DFT results

Formula, Space group, Case, experiment, Method, Remark, Result
ZrTiSi, P-62m, -, -, r²SCAN, -, length of lattice vector a 7.026 Å; c-axis lattice parameter 3.704 Å; density ρ 5.259 g/cm3; average distance from each atom to its closest neighbor 2.669 Å
beta-Ag3VO4, -, -, -, GGA-PBEsol, -, heat of formation -1.01 eV per atom
CdHfO3, R-3, -, -, GGA-PBEsol, -, electron effective mass 0.40 m0
TlGaSeTe, R3m, -, -, PET-OMAD-S+D3(BJ) (machine-learned potential), -, c44 14.61 GPa; Voigt-Reuss-Hill Poisson ratio ν_VRH 0.291
ordered In0.875Ga0.125Se0.5S0.5, P3m1, +0.75% uniaxial strain along [0001], -, HSE06+D3, -, length of lattice vector a 3.909 Å; c-axis lattice parameter 33.99 Å; density ρ 4.863 g/cm3; average distance from each atom to its closest neighbor 2.558 Å; min. In–1NN distance 2.524 Å; longest In–neighbour distance in the first coordination sphere 2.797 Å
Ti2TaNbNi2Al10, I4/mmm, -, -, PBEsol+SOC, -, calculated Eg 0.00 eV
Bi8Te3, R-3m, "-3% uniaxial strain along [0001], other dimensions held", -, r²SCAN+D3(BJ), -, strain energy Es 4.239 meV/atom; longitudinal stress in uniaxial tension (+) or compression (−) -1.354 GPa
ordered Si1.5Ge0.5C3, Cm, +2.4% uniaxial strain along [100], -, HSE, -, calculated Eg 1.11 eV
Sr2BaAsPO8, R3m, -, -, r²SCAN, -, electron effective mass 0.49 m0
BaLa2SnO6, R-3, -, -, WC, -, bulk modulus B 90 GPa
MgAl2GeO6, P-3m1, -1.6% biaxial strain in the (0001) plane, -, PET-OMAD-S+D3(BJ) (machine-learned potential), -, volume per atom 10.2 Å^3/atom
LiScPb2O6, R3, -, -, MACE-MPA-0 (machine-learned potential), -, lowest zone-center optical phonon frequency (negative if imaginary) 107.0 1/cm
TlSb2, P6/mmm, -, -, r²SCAN, -, density of electronic states g(E) within roughly 0.2 eV on either side of the Fermi level 0.485 states/eV per atom
ordered Si0.5Sn0.5, P3m1, -, -, LDA, -, bulk modulus B 66 GPa
ordered SnS0.5Se1.5, C2/m, C2/m order with 39% unlike pairs, -, r²SCAN0, -, calculated Eg 3.28 eV
Hf2TiSSe5, P3m1, -, -, vdW-DF3-opt1, -, density of electronic states g(E) within roughly 0.2 eV on either side of the Fermi level 0.124 states/eV per atom
CTe2, P42/mnm, at 2 GPa, -, r²SCAN+rVV10, -, length of lattice vector a 5.503 Å; c-axis lattice parameter 5.917 Å; density ρ 4.952 g/cm3; average distance from each atom to its closest neighbor 1.897 Å; shortest distance between tellurium and a neighbouring atom 1.897 Å
ZrCo2Si2, I4/mmm, -, -, HSE, -, calculated Eg 0.00 eV
Sr2PbSb2, Cmc21, -, -, GGA-PBEsol, -, Debye characteristic temperature from elastic data 153.4 K
Zr3PtS8, P-3m1, -, -, r²SCAN+D3(BJ), -, electron effective mass 0.65 m0
BaNi3Si, P4/nmm, on the lattice of BaAu3Si, -, GGA-PBEsol, -, c44 20.68 GPa; largest local spin magnetic moment μ_spin 0.180 μ_B
KBa2O6I, R-3, -0.8% uniaxial strain along [11-20], -, HSE12s, "doubtful: the cells may differ in a second way, such as a distortion that only some of them made, so their differences needn't come from the stated change", calculated Eg 5.17 eV
Mg2Pb2S2TeSe, Pm, -, -, LDA, -, calculated minimum direct band gap 1.556 eV
L10 NiFe, P4/mmm, +2.25% uniaxial strain along [110], unstrained NiFe (P4/mmm): volume 11.49 Å³/atom (diffraction), vdW-DF2, -, volume per atom 12.3 Å^3/atom
MnCu2Ga, Fm-3m, started as Fm-3m, -, rSCAN, doubtful: it includes the strain energy of another functional's geometry, heat of formation -0.15 eV per atom
In7N2P2Sb3, R3m, -, -, vdW-DF2, doubtful: it includes the strain energy of another functional's geometry, heat of formation 0.21 eV per atom
BaAsO3, Fm-3m, -, -, GGA-PBEsol, -, directionally averaged hole effective mass (harmonic mean) 0.616 m0
Na2AuGaF6, C2/m, +1% biaxial strain in the (100) plane, -, HSE06+BSE, -, electron–hole binding energy of the lowest direct excitonic state 3.185 eV
Nb2VReS8, Imm2, -, -, HSE06+D3(BJ), -, density of electronic states g(E) within roughly 0.4 eV on either side of the Fermi level 0.318 states/eV per atom
RhCoRu2Ni2, Cm, -, -, MS-PBEl, -, magnetization M 0.48 μ_B/atom
PdCu2Sn4, C2/m, -, -, GGA-PBEsol, -, density of electronic states g(E) within roughly 0.2 eV on either side of the Fermi level 0.347 states/eV per atom; Voigt–Reuss–Hill shear modulus 32.83 GPa; aggregate Young's modulus Y (VRH) 88.01 GPa; Voigt-Reuss-Hill Poisson ratio ν_VRH 0.340; longitudinal wave velocity of the polycrystalline aggregate 3.977 km/s; vt (polycrystal) 1.956 km/s
ErFeC2, Amm2, -, -, SOGGA11, -, calculated Eg 0.00 eV